DFT results

Pt₃Ge (space group C2/m, monoclinic), at 12 GPa by DFT (PBEsol) => lattice constant a 7.673 Å, lattice constant b 7.670 Å, lattice constant c 5.416 Å, density 19.04 g/cm³, mean distance to the nearest neighbour 2.475 Å, shortest distance from Ge to its first shell of neighbours 2.427 Å
HfTiFe2H2 (space group Amm2), +1.6% biaxial strain in the (001) plane by DFT (PBE) => lattice constant a 4.262 Å, lattice constant b 3.034 Å, lattice constant c 9.785 Å, density 8.926 g/cm³, mean distance to the nearest neighbour 1.885 Å, shortest distance from Hf to its first shell of neighbours 2.151 Å
HfNiGe2 (space group Pmn21), -1.2% uniaxial strain along [001] by DFT (PBEsol) => lattice constant a 3.885 Å, lattice constant b 5.993 Å, lattice constant c 5.336 Å, density 10.22 g/cm³, mean distance to the nearest neighbour 2.462 Å, shortest distance from Hf to its first shell of neighbours 2.651 Å
Gd₂Mn₁₇C₃ (space group R3̄m, rhombohedral) by PBE+U => lattice constant a 8.594 Å, lattice constant c 12.50 Å
FeCoPtNi (space group Pmmm, orthorhombic), +0.8% uniaxial strain along [001] by DFT (PBEsol) => lattice constant a 3.580 Å, lattice constant b 3.595 Å, lattice constant c 3.712 Å, density 12.81 g/cm³, mean distance to the nearest neighbour 2.537 Å, shortest distance from Co to its first shell of neighbours 2.537 Å
ordered In₀.₆Ga₀.₄Sb (space group R3m, rhombohedral) by DFT (PBEsol) => lattice constant a 4.497 Å, lattice constant c 55.19 Å, density 5.632 g/cm³, mean distance to the nearest neighbour 2.719 Å, shortest distance from In to its first shell of neighbours 2.786 Å, longest distance from In to its first shell of neighbours 2.821 Å
ordered Hf₀.₂₅Ti₀.₇₅O₂ (space group Cm, monoclinic), -2% biaxial strain in the (100) plane by DFT (PBEsol) => lattice constant a 12.47 Å, lattice constant b 3.755 Å, lattice constant c 8.548 Å, density 5.082 g/cm³, mean distance to the nearest neighbour 1.842 Å, shortest distance from Ti to its first shell of neighbours 1.726 Å
ZrS₂ (space group P3̄m1, trigonal), -1% biaxial strain in the (0001) plane by PBE+D3(BJ) => lattice constant a 3.597 Å, lattice constant c 5.739 Å, density 4.011 g/cm³, mean distance to the nearest neighbour 2.549 Å, shortest distance from Zr to its first shell of neighbours 2.549 Å, longest distance from Zr to its first shell of neighbours 2.549 Å [experiment: unstrained ZrS2 (P-3m1): a = 3.667 Å; unstrained ZrS2 (hexagonal, P-3m1): density 3.82 g/cm³ (theoretical density)]
BaSbBr (space group Fdd2, orthorhombic) by DFT (PBEsol) => lattice constant a 5.148 Å, lattice constant b 10.22 Å, lattice constant c 17.19 Å, density 4.979 g/cm³, mean distance to the nearest neighbour 3.072 Å
ZrMn4P2 (space group P42/mnm) by DFT (PBE) => lattice constant a 6.865 Å, lattice constant c 3.651 Å
BaAg₂SnS₄ (space group I222, orthorhombic), +1% biaxial strain in the (001) plane by r2SCAN meta-GGA => lattice constant a 6.917 Å, lattice constant b 7.305 Å, lattice constant c 8.115 Å, density 4.859 g/cm³, mean distance to the nearest neighbour 2.538 Å, shortest distance from S to its first shell of neighbours 2.410 Å [experiment: BaAg2SnS4 (I222): a = 6.854, b = 7.127, c = 8.117 Å (diffraction, on the paper's own axes); unstrained BaAg2SnS4 (orthorhombic, I222): density 5.003 g/cm³ (single crystal, X-ray density)]
Li2FeCoP2 (space group P-4m2), +1% biaxial strain in the (001) plane by DFT (PBE) => lattice constant a 3.710 Å, lattice constant c 5.802 Å, density 3.963 g/cm³, mean distance to the nearest neighbour 2.343 Å, shortest distance from Li to its first shell of neighbours 2.593 Å, longest distance from Li to its first shell of neighbours 2.736 Å
TlInBi₂ (space group P4/mmm, tetragonal) by DFT (PBEsol) => lattice constant a 4.082 Å, lattice constant c 7.022 Å, density 10.46 g/cm³, mean distance to the nearest neighbour 3.285 Å
15R-SiC (space group R3m) by DFT (PBEsol) => lattice constant a 3.080 Å, lattice constant c 37.79 Å, density 3.216 g/cm³, mean distance to the nearest neighbour 1.886 Å [experiment: a = 3.073, c = 37.7 Å (15R1 (cchch stacking), hexagonal axes), density 3.21 g/cm³ (15R)]
B2 MnZn by DFT (PBE) => lattice constant a 3.026 Å, density 7.213 g/cm³, mean distance to the nearest neighbour 2.620 Å [experiment: a = 3.07 Å (diffraction)]
Sr₂RuSnO₆ (space group P4/mmm, tetragonal) by r2SCAN meta-GGA => lattice constant a 5.683 Å, lattice constant c 3.989 Å, density 6.330 g/cm³, mean distance to the nearest neighbour 2.158 Å, shortest distance from Ru to its first shell of neighbours 1.987 Å, longest distance from Ru to its first shell of neighbours 1.994 Å
PdCd₃ (space group Pm3̄m, cubic) by DFT (PBEsol) => lattice constant a 4.161 Å, density 10.23 g/cm³, mean distance to the nearest neighbour 2.942 Å
TiSi₃O₈ (space group R3m, rhombohedral) by DFT (PBEsol) => lattice constant a 5.380 Å, lattice constant c 26.95 Å, density 1.918 g/cm³, mean distance to the nearest neighbour 1.630 Å, shortest distance from Ti to its first shell of neighbours 1.770 Å, longest distance from Ti to its first shell of neighbours 1.812 Å
Ga₂AlPAs₂ (space group Pm, monoclinic), -1% biaxial strain in the (001) plane by DFT (PBEsol) => lattice constant a 6.781 Å, lattice constant b 3.920 Å, lattice constant c 9.738 Å, density 4.455 g/cm³, mean distance to the nearest neighbour 2.393 Å, shortest distance from Al to its first shell of neighbours 2.385 Å
Sn₂SbCl (space group P6̄m2, hexagonal) by DFT (PBEsol) => lattice constant a 4.290 Å, lattice constant c 7.380 Å, density 5.572 g/cm³, mean distance to the nearest neighbour 3.071 Å
Li₂MnV₃O₈ (space group R3m, rhombohedral), at 2 GPa, started as R3m by DFT (PBE) => lattice constant a 5.767 Å, lattice constant c 14.71 Å, density 4.111 g/cm³, mean distance to the nearest neighbour 1.937 Å, shortest distance from V to another atom 1.889 Å
Ta₃N₅ (space group Imm2, orthorhombic) by r2SCAN meta-GGA => lattice constant a 3.429 Å, lattice constant b 10.63 Å, lattice constant c 5.061 Å, density 11.03 g/cm³, mean distance to the nearest neighbour 2.018 Å, shortest distance from N to its first shell of neighbours 1.987 Å [experiment: Ta3N5 (Ti3O5 type, C2/m): density 10.04 g/cm³ (calculated from lattice constants, electron diffraction)]
Ga3AlAs4 (space group Cm), +4.5% uniaxial strain along [001] by DFT (PBEsol) => lattice constant a 13.38 Å, lattice constant b 7.960 Å, lattice constant c 10.02 Å, density 4.743 g/cm³, mean distance to the nearest neighbour 2.464 Å, shortest distance from Ga to its first shell of neighbours 2.462 Å
tetragonal perovskite PbTiO₃ by DFT (PBEsol) => lattice constant a 3.870 Å, lattice constant c 4.195 Å, density 8.008 g/cm³, mean distance to the nearest neighbour 1.997 Å [experiment: a = 3.9 Å (tetragonal perovskite, ceramic, 300 K, powder XRD), density 7.999 g/cm³ (tetragonal, single crystal)]